crystal & symmetry & system & theory & remark & result & lab value \\
\hline
CrAsSe4 & C2/m & spins parallel & rev-vdW-DF2 & - & net magnetic moment 0.31 μB/atom & - \\
Ti$_{3}$Fe$_{4}$Ga & No. 123 & +4.5% biaxial strain in the (001) plane, other dimensions held & TM & - & energy relative to the unstrained cell 67.27 meV/atom; mean in-plane stress, positive in tension 17.62 GPa & - \\
Nb3Ir2PdZnIn2 & Amm2 & - & MACE-MPA-0 (machine-learned potential) & without LO-TO splitting & highest zone-center phonon frequency 212 cm-1 & - \\
nickel disilicide & No. 225 & - & DFT (LDA) & - & volume 12.8 Å³/atom & volume 13.17 Å³/atom (diffraction) \\
21H-SiC & P3m1 & +3% biaxial strain in the (0001) plane, other dimensions held & r²SCAN-L & - & calculated band gap 1.79 eV & unstrained SiC (4H, P63mc): band gap 3.3 eV \\
CdHg$_{3}$S$_{2}$Te$_{2}$ & No. 160 & - & vdW-DF-cx & - & volume 29.2 Å³/atom & - \\
Ta$_{4}$Mo & No. 166 & - & WC & - & bulk modulus 225 GPa & - \\
K$_{2}$MnGeF$_{6}$ & No. 148 & +2% biaxial strain in the (0001) plane, other dimensions held & DFT-PBEsol & - & net magnetic moment 0.50 μB/atom & - \\